DFT results

With r²SCAN+rVV10, we obtain for C2H4K2N2O5 in P2_1/c a mean atomic volume of 11.4 Å³/atom. In experiments on it, the volume is 11.82 Å³/atom (150 K, diffraction). With r²SCAN+rVV10, we obtain for K3Pm2BiSe6 in C2/m a mean atomic volume of 30.0 Å³/atom. Calculations on Nd3UO6Cl3 in P63/m with r2SCAN yield a mean atomic volume of 16.4 Å³/atom. With r2SCAN, we obtain for the copper antimonide Cu8Sb in I4/mmm a mean atomic volume of 12.7 Å³/atom. With r2SCAN, we obtain for Cs3SrAs2O6 in P-3m1 a mean atomic volume of 22.4 Å³/atom. With r2SCAN, we obtain for the silver sulfide AgS in Cmcm a mean atomic volume of 22.0 Å³/atom. With r²SCAN+rVV10, we obtain for Ag2SbBr6 in Pnnm a mean atomic volume of 28.7 Å³/atom. Calculations on Zr2TiNi2Pd2As4 in Pm with r2SCAN yield a mean atomic volume of 16.7 Å³/atom. With r2SCAN, we obtain for the Y-Ru-In compound YRuIn2 in Cmcm a mean atomic volume of 21.8 Å³/atom. With r2SCAN, we obtain for the Hf-Fe-Pd compound Hf2FePd in P4/mmm a mean atomic volume of 17.1 Å³/atom. Calculations on the iron cobalt silicide Fe5Co6Si in Immm with r2SCAN yield a mean atomic volume of 11.3 Å³/atom. With r2SCAN, we obtain for the scandium iridium boride Sc3Ir5B2 in P4/mbm a mean atomic volume of 14.0 Å³/atom. With r²SCAN+U+rVV10, we obtain for the rubidium lead chromium chloride Rb3PbCr2Cl9 in C2 a mean atomic volume of 27.8 Å³/atom. With r2SCAN, we obtain for the Mo-Fe-Pt compound MoFe2Pt8 in C2/m a mean atomic volume of 14.9 Å³/atom. Calculations on Na2BaNiH8 in P-3m1 with r2SCAN yield a mean atomic volume of 12.3 Å³/atom. Calculations on the Ga-Sn compound Ga13Sn3 in Amm2 with r2SCAN yield a mean atomic volume of 20.3 Å³/atom. With r²SCAN+U+rVV10, we obtain for the potassium manganese indium bromide K2MnInBr6 in P-1 a mean atomic volume of 31.1 Å³/atom. Calculations on the cesium sodium iron hydride Cs2NaFeH6 in P-3m1 with r2SCAN yield a mean atomic volume of 18.6 Å³/atom. With r2SCAN, we obtain for the strontium manganese ruthenium phosphide SrMnRuP2 in I-4m2 a mean atomic volume of 18.3 Å³/atom. Calculations on C28H32N2Si2 in P-1 with r²SCAN+rVV10 yield a mean atomic volume of 9.7 Å³/atom. With r2SCAN, we obtain for the La-Hf-Nb-Ir compound LaHfNbIr2 in I-4m2 a mean atomic volume of 21.8 Å³/atom. Calculations on the Y-Co-Pt compound Y2CoPt in Pmc2_1 with r2SCAN yield a mean atomic volume of 21.8 Å³/atom. Calculations on the Ti-Zn-Al compound TiZn2Al5 in C2/m with r2SCAN yield a mean atomic volume of 15.8 Å³/atom. With r2SCAN, we obtain for the Ba-In-Sn compound BaInSn4 in Immm a mean atomic volume of 31.0 Å³/atom.